First-principles data

DFT-PBEsol predicts that Ti4C3N in R-3m, No. 166 has an average DOS within approximately ±0.2 eV of the Fermi level of 0.204 states/eV per atom. DFT-PBEsol predicts that TaW2Mo2 in C2/m, No. 12 (+1.6% biaxial strain parallel to (001), zero out-of-plane strain) has an average DOS within approximately ±0.2 eV of the Fermi level of 0.444 states/eV per atom, a ΔE vs. the undeformed cell of 15.44 meV/atom and a ⟨σ∥⟩ (tension positive) of 9.569 GPa. DFT-PBE gives Li2AgAl in Fm-3m, No. 225 (in the Li2AgSn lattice) an average DOS within approximately ±0.2 eV of the Fermi level of 0.316 states/eV per atom and an average electron speed at the Fermi level of 10.24 10⁵ m/s. DFT-PBE predicts that SrBaRu2O6 in Fm-3m, No. 225 (8 GPa) (remark: doubtful) has an average DOS within approximately ±0.2 eV of the Fermi level of 0.489 states/eV per atom. DFT-PBE gives LaCo2Ge2 in I4/mmm, No. 139 an average DOS within approximately ±0.2 eV of the Fermi level of 0.894 states/eV per atom. PBE+D3(BJ) gives TiMoS4 in P-6m2, No. 187 (-3% (0001) biaxial strain) (remark: doubtful) an average DOS within approximately ±0.2 eV of the Fermi level of 0.163 states/eV per atom. DFT-PBEsol gives Hf5CN4 in I4/mmm, No. 139 (uniaxially strained by -3% along [110]) an average DOS within approximately ±0.2 eV of the Fermi level of 0.266 states/eV per atom. DFT-PBE predicts that AgAs in P63/mmc has an average DOS within approximately ±0.2 eV of the Fermi level of 0.461 states/eV per atom and an average electron speed at the Fermi level of 6.864 10⁵ m/s. DFT (LDA) gives MnFePtNi in P4mm, No. 99 an average DOS within approximately ±0.2 eV of the Fermi level of 0.914 states/eV per atom, an average electron speed at the Fermi level of 3.075 10⁵ m/s, a spin polarisation of the electronic states near the Fermi level of -25.74 % and a maximum atom-resolved spin moment of 3.215 μB. DFT-PBE gives Ta3Nb3Ge2 in R32, No. 155 an average DOS within approximately ±0.2 eV of the Fermi level of 1.214 states/eV per atom. AM05 gives IrNi3Cu2Al4 in P3m1, No. 156 an average DOS within approximately ±0.2 eV of the Fermi level of 0.511 states/eV per atom. DFT-r2SCAN predicts that NbW2Ta in P2/m, No. 10 (-0.8% (001) biaxial strain) has an average DOS within approximately ±0.2 eV of the Fermi level of 0.706 states/eV per atom, an average electron speed at the Fermi level of 5.668 10⁵ m/s and a ⟨σ∥⟩ (tension positive) of -2.041 GPa. RPBE gives Hf2V3N5 in R-3m, No. 166 an average DOS within approximately ±0.2 eV of the Fermi level of 0.662 states/eV per atom. DFT-PBE predicts that Ag2NiSn in Fm-3m, No. 225 (6 GPa) has an average DOS within approximately ±0.2 eV of the Fermi level of 0.456 states/eV per atom and an average electron speed at the Fermi level of 7.171 10⁵ m/s. optB88-vdW gives BaVS3 (barium vanadium sulfide) in P6_3/mmc, No. 194 (+3% shear, axes [0001] and [1-100]) an average DOS within approximately ±0.2 eV of the Fermi level of 0.708 states/eV per atom, a spin polarisation of the electronic states near the Fermi level of 81.35 % and a maximum atom-resolved spin moment of 0.755 μB. DFT-PBE predicts that Mo2Co in Fm-3m, No. 225 (remark: not the ground state) has an average DOS within approximately ±0.2 eV of the Fermi level of 1.395 states/eV per atom, an average electron speed at the Fermi level of 3.175 10⁵ m/s and a spin polarisation of the electronic states near the Fermi level of 4.17 %. DFT-r2SCAN predicts that fcc nickel has an average DOS within approximately ±0.2 eV of the Fermi level of 1.421 states/eV per atom, an average electron speed at the Fermi level of 3.228 10⁵ m/s, a spin polarisation of the electronic states near the Fermi level of -80.13 % and a maximum atom-resolved spin moment of 0.789 μB. As measured, it has an ordered moment of 0.6 μB (for Ni, reduced to saturation at 0 K). DFT (LDA) gives AlSb (aluminum antimonide) in Cmcm, No. 63 an average DOS within approximately ±0.2 eV of the Fermi level of 0.325 states/eV per atom. DFT-PBE gives PtAl7 in R-3m an average DOS within approximately ±0.2 eV of the Fermi level of 0.366 states/eV per atom. DFT (LDA) predicts that Pt2GeSi in Pmn2_1, No. 31 (uniaxially strained by +1.5% along [010]) has an average DOS within approximately ±0.2 eV of the Fermi level of 0.237 states/eV per atom. DFT-r2SCAN gives PdAuSn8 in C222, No. 21 (+1.5% (100) biaxial strain) (remark: doubtful) an average DOS within approximately ±0.2 eV of the Fermi level of 0.395 states/eV per atom and a ΔE vs. the undeformed cell of 2.732 meV/atom. DFT-PBE predicts that fcc palladium (-2% (001) biaxial strain) has an average DOS within approximately ±0.2 eV of the Fermi level of 2.183 states/eV per atom, an average electron speed at the Fermi level of 2.873 10⁵ m/s, a ΔE vs. the undeformed cell of 5.620 meV/atom and a ⟨σ∥⟩ (tension positive) of -3.342 GPa. DFT-PBE gives K2OsCl5Br in I4mm, No. 107 (+3% biaxial strain parallel to (001), zero out-of-plane strain) an average DOS within approximately ±0.2 eV of the Fermi level of 0.666 states/eV per atom, a spin polarisation of the electronic states near the Fermi level of -99.99 %, a maximum atom-resolved spin moment of 1.463 μB, a ΔE vs. the undeformed cell of 3.411 meV/atom and a ⟨σ∥⟩ (tension positive) of 0.675 GPa. rev-vdW-DF2 gives KSn2BiF2 in P-6m2 (at 2 GPa) an average DOS within approximately ±0.2 eV of the Fermi level of 0.391 states/eV per atom.